Formula  Space group  Case  Functional  Average volume per atom [Å^3/atom]  expt.
w-BN  -  -  PW91  6.0  BN (F-43m): volume 5.91 Å³/atom (diffraction)
LuOs3B2  P6/mmm  +1.6% biaxial strain in the (10-10) plane  PET-MAD-S 1.6 (machine-learned potential)  13.3  unstrained LuOs3B2 (P6/mmm): volume 13.16 Å³/atom (diffraction)
Pb2SSe  R-3m  at 2 GPa  rev-vdW-DF2  26.9  -
Pt2TeSe3  P2/m  -1% biaxial strain in the (001) plane  r²SCAN+D3(BJ)  22.0  -
Cs₂PtCl₃F₃  #42  -  PET-MAD-S 1.6 (machine-learned potential)  26.0  -
CuAl₃  #221  -  LDA  14.4  -
GdRuGe  #62  -  PBE+U  19.3  -
wurtzite ZnO  P63mc  -1.2% uniaxial strain along [0001]  LDA  11.3  unstrained ZnO (P63mc): volume 11.90 Å³/atom (293 K, diffraction)
InVS2Se2  Cm  +2.25% uniaxial strain along [001]  PBE+D3(BJ)  22.1  -
LaB₆  #221  at 6 GPa  r2SCAN  9.9  LaB6 (Pm-3m) at ambient pressure: volume 10.26 Å³/atom (diffraction)
Ge₃Hf₃N₈  #174  -  PET-OMat-S (machine-learned potential)  14.9  -
ZrSiC₂  #156  -  MACE-MPA-0 (machine-learned potential)  13.4  -
InAlP2  P-4m2  +1.6% biaxial strain in the (001) plane  PBE  23.7  -
SnSi2  Imma  -  GFN1-xTB (tight binding)  24.7  -
GaN  #42  -  r²SCAN+rVV10  13.0  GaN (P63mc): volume 11.52 Å³/atom (diffraction)
MgAg₅Cd₄  #123  -3% biaxial strain in the (110) plane  PBEsol  17.3  -
In2GaAlS6  P-6m2  -  PET-MAD-S 1.6 (machine-learned potential)  20.9  -
In5GaN3As3  Cm  -  PBEsol  20.2  -
Hf₃W₃C₅  #8  +0.5% biaxial strain in the (001) plane  r2SCAN  12.3  -
rock-salt KF  -  at 7.5 GPa  PBEsol  16.0  KF (Fm-3m) at ambient pressure: volume 19.11 Å³/atom (diffraction)
GaAlO₃  #148  -  SevenNet-0 (machine-learned potential)  9.4  -
Sn₂GeSi  #156  at 4.5 GPa  PBE  26.8  -
SnSSe  P63mc  -  MACE-MPA-0+D3(BJ) (machine-learned potential)  23.9  -
Al₃Ta₃N₈  #6  -1.5% biaxial strain in the (001) plane  MACE-MPA-0 (machine-learned potential)  13.1  -
Zn3TeO6  R3  -  MACE-MPA-0 (machine-learned potential)  11.2  Zn3TeO6 (C2/c): volume 11.32 Å³/atom (293 K, diffraction)
TaMo3CN  Cm  +1.5% biaxial strain in the (001) plane  PBEsol  12.5  -
MgZn₄O₅  #12  +0.75% uniaxial strain along [001]  PET-OMAD-S (machine-learned potential)  9.7  -
Ga₄AlPAs₄  #8  +1.5% biaxial strain in the (001) plane  PBEsol  22.6  -
Sr₂HfZrS₂O₄  #87  -  AM05  17.0  -
Sn₂Si₃O₁₀  #5  -  rigid-ion Morse (force field)  27.6  -
SiGe  #44  -  PBE  22.0  -
Mn₃Co₆Ga₂Sb  #164  -  PET-OMat-S (machine-learned potential)  12.3  -